Calculated properties

Task: estimate the hybrid DFT (HSE06) result for NiAu2In4 (space group R-3m) (remark: without LO-TO splitting).
Answer: highest zone-center phonon frequency 219 cm-1

Q: What does DFT-PBEsol give for Cs2SrF4 (space group I4/mmm) (remark: without LO-TO splitting)?
A: The highest zone-center phonon frequency is 360 cm-1.

Measurements on unstrained MoP (P-6m2) find a highest zone-centre phonon of 409 cm⁻¹ (single crystal, Raman at room temperature).
Q: What does HSE03 give for molybdenum phosphide (MoP) (space group P-6m2) (-3% (11-20) biaxial strain) (remark: without LO-TO splitting)?
A: The highest zone-center phonon frequency is 450 cm-1.

Task: estimate the MACE-MPA-0 (machine-learned potential) result for SrPdH6 (space group R-3m) (remark: without LO-TO splitting).
Answer: highest zone-center phonon frequency 1915 cm-1

Task: estimate the DFT (r2SCAN) result for Ca2MgSe3 (space group P-3m1) (using the Ca2MgS3 cell parameters) (remark: without LO-TO splitting).
Answer: highest zone-center phonon frequency 329 cm-1

Q: What does DFT-PBEsol give for MgHf2Pd3 (space group P4/mmm) (remark: without LO-TO splitting)?
A: The highest zone-center phonon frequency is 265 cm-1.

Q: What does SevenNet-l3i5 (machine-learned potential) give for BaPdZn2Si (space group I4mm) ([110], [001] shear strain component = +1.5%) (remark: without LO-TO splitting)?
A: The highest zone-center phonon frequency is 227 cm-1.

Task: estimate the DFT (r2SCAN) result for Rb2NaBaF6 (space group Fm-3m) (remark: without LO-TO splitting).
Answer: highest zone-center phonon frequency 381 cm-1

In the lab, unstrained Lu2C3N6 (R-3c) shows a highest zone-centre phonon of 2080 cm⁻¹ (infrared).
Task: estimate the DFT-PBEsol result for Lu2C3N6 (space group R32) (+2.25% (10-10) biaxial strain) (remark: without LO-TO splitting).
Answer: highest zone-center phonon frequency 2044 cm-1

Q: What does CHGNet 0.3.0 (machine-learned potential) give for FeB-type titanium monosilicide (space group Pnma) ([100], [010] shear strain component = +2.25%) (remark: without LO-TO splitting)?
A: The highest zone-center phonon frequency is 359 cm-1.

Q: What does DFT-PBEsol give for zinc titanium nitride (ZnTiN2) (space group I-42d) (remark: doubtful: two programs disagree under PBEsol; without LO-TO splitting)?
A: The highest zone-center phonon frequency is 758 cm-1.

Q: What does r²SCAN+D3(BJ) give for ordered Ge0.5Si0.5O2 (space group Cc) (remark: without LO-TO splitting)?
A: The highest zone-center phonon frequency is 1165 cm-1.

Q: What does PET-OMat-S (machine-learned potential) give for WMoTiC3 (space group P-6) (remark: without LO-TO splitting)?
A: The highest zone-center phonon frequency is 645 cm-1.

Q: What does hybrid DFT (HSE06) give for PtPdNi2Si2 (space group P4mm) (remark: without LO-TO splitting)?
A: The highest zone-center phonon frequency is 451 cm-1.

Task: estimate the DFT-PBEsol result for Mg3Zn4S5Se2 (space group R3m) ([0001], [11-20] shear strain component = +3.6%) (remark: without LO-TO splitting).
Answer: highest zone-center phonon frequency 396 cm-1

Q: What does DFT-PBEsol give for MnCoNi4 (space group Pmm2) (remark: without LO-TO splitting)?
A: The highest zone-center phonon frequency is 286 cm-1.